{"formula": "A15 Cr3Ru", "xc": "PBEsol", "bulk modulus [GPa]": 290}
{"formula": "Ba2TiSnO6", "sg": "P4/mmm", "xc": "MACE-MPA-0 (machine-learned potential)", "volume [Å³ per atom]": 13.8}
{"formula": "AuCoIn2", "sg": "P3m1", "xc": "PBEsol", "remark": "doubtful", "mean Fermi velocity [10⁵ m/s]": 2.767}
{"formula": "Ga2BN3", "sg": "Imm2", "xc": "PBEsol", "remark": "without LO-TO splitting", "highest zone-center phonon frequency [cm⁻¹]": 915}
{"formula": "YGa3B4O12", "sg": "R32", "case": "at 16 GPa", "xc": "r²SCAN", "mean electron effective mass [electron masses]": 1.15}
{"formula": "La2Pd2Au3", "sg": "C2/m", "case": "under biaxial strain of -0.75% in the (010) plane", "xc": "vdW-DF-cx", "calculated band gap [eV]": 0.00}
{"formula": "Zr3Mo13", "sg": "Amm2", "xc": "HSE06", "remark": "doubtful: it includes the strain energy of another functional's geometry", "formation energy [eV per atom]": 0.05}
{"formula": "Dy2BiO2", "sg": "I4/mmm", "case": "at 2.5 GPa", "observed": "Dy2BiO2 (ThCr2Si2 type, I4/mmm) at ambient pressure: a = 3.879, c = 13.299 Å (excess O incorporated, nominal Dy2BiO2 + 0.5 CaO, powder XRD Rietveld)", "xc": "PBEsol", "lattice constant a [Å]": 3.807, "lattice constant c [Å]": 13.12, "density [g/cm³]": 9.885, "mean distance to the nearest neighbour [Å]": 2.452, "shortest distance from Dy to its first shell of neighbours [Å]": 2.200, "longest distance from Dy to its first shell of neighbours [Å]": 2.200}
{"formula": "PdNi2InSb", "sg": "P3m1", "xc": "r²SCAN", "elastic constant C33 [GPa]": 222.9, "elastic constant C44 [GPa]": 49.86, "Poisson's ratio (Hill average)": 0.337, "longitudinal speed of sound in a polycrystal [km/s]": 4.633, "transverse speed of sound in a polycrystal [km/s]": 2.299, "elastic Debye temperature [K]": 302.6}
{"formula": "CrAu2Ni", "sg": "I-4m2", "xc": "PBEsol+DMFT", "largest lasting moment of a d shell in the paramagnet [μB]": 4.133, "largest instantaneous moment of a d shell [μB]": 4.251}
{"formula": "1T-VS2", "sg": "P-3m1", "xc": "LDA", "volume [Å³ per atom]": 15.6}
{"formula": "CO2", "sg": "P42/mnm", "case": "at 1 GPa", "observed": "CO2 (alpha-CO2 (cubic), Pa-3): highest zone-centre phonon = 2344 cm⁻¹ (film, 65 K, infrared transmission spectroscopy)", "xc": "HSE06+D3", "remark": "without LO-TO splitting", "highest zone-center phonon frequency [cm⁻¹]": 2434}